Calculated properties

formula & space group & case & theory & remark & highest optical phonon frequency at Γ [1/cm] & experiment \\
\hline
NbPtAl2 & I-4m2 & - & MACE-MPA-0 (machine-learned potential) & without LO-TO splitting & 316 & - \\
hexagonal Ba$_6$GaN$_5$ & P6$_3$/mcm, No. 193 & - & DFT-PBE & without LO-TO splitting & 559 & - \\
fluorite-type CoSi$_2$ & Fm$\bar{3}$m, No. 225 & - & DFT-PBE & without LO-TO splitting & 331 & - \\
rhombohedral Sr$_2$NI & R$\bar{3}$m, No. 166 & at the lattice parameters of Ba$_2$NI & SevenNet-0 (machine-learned potential) & without LO-TO splitting & 267 & - \\
Fe2CoNi & P4/mmm & - & DFT-PBEsol & without LO-TO splitting & 262 & - \\
trigonal ScLuAl$_2$O$_6$ & P$\bar{3}$m1, No. 164 & - & DFT-PBEsol & without LO-TO splitting & 802 & - \\
trigonal LaYO$_3$ & P3m1, No. 156 & - & DFT-PBE & without LO-TO splitting & 479 & - \\
tetragonal Ru$_3$Co$_2$Ni & P4/mmm, No. 123 & - & SevenNet-l3i5 (machine-learned potential) & without LO-TO splitting & 246 & - \\
tetragonal Cd$_2$HgS$_3$ & I$\bar{4}$m2, No. 119 & - & Stillinger-Weber (force field) & without LO-TO splitting & 376 & - \\
hexagonal-diamond Ge & P63/mmc & - & PET-OMAD-S (machine-learned potential) & without LO-TO splitting & 285 & highest zone-centre phonon = 299 cm⁻¹ (4-layer polytype, powder, Raman) \\
tetragonal LiSbO$_2$ & P4mm, No. 99 & - & PBE+D3(BJ) & without LO-TO splitting & 530 & - \\
cubic Tl$_2$SiF$_6$ & Fm$\bar{3}$m, No. 225 & -2% (111) biaxial strain & DFT-PBEsol & without LO-TO splitting & 703 & unstrained Tl2SiF6 (Fm-3m): highest zone-centre phonon = 690 cm⁻¹ (powder, ATR infrared spectroscopy) \\
NaCl-type TlBr & - & - & DFT (r2SCAN) & without LO-TO splitting & 57 & TlBr (Pm-3m): zone-centre TO phonon = 43 cm⁻¹ (infrared reflectivity oscillator fit) \\
GaB5N3As3 & Cm & - & PET-OMAD-S (machine-learned potential) & without LO-TO splitting & 906 & - \\
In3GaSe2S2 & P3m1 & -3% biaxial strain in the (0001) plane, other dimensions held & r2SCAN+rVV10 & without LO-TO splitting & 314 & - \\
cubic NiV$_2$ & Fm$\bar{3}$m, No. 225 & - & DFT-PBEsol & without LO-TO splitting & 236 & - \\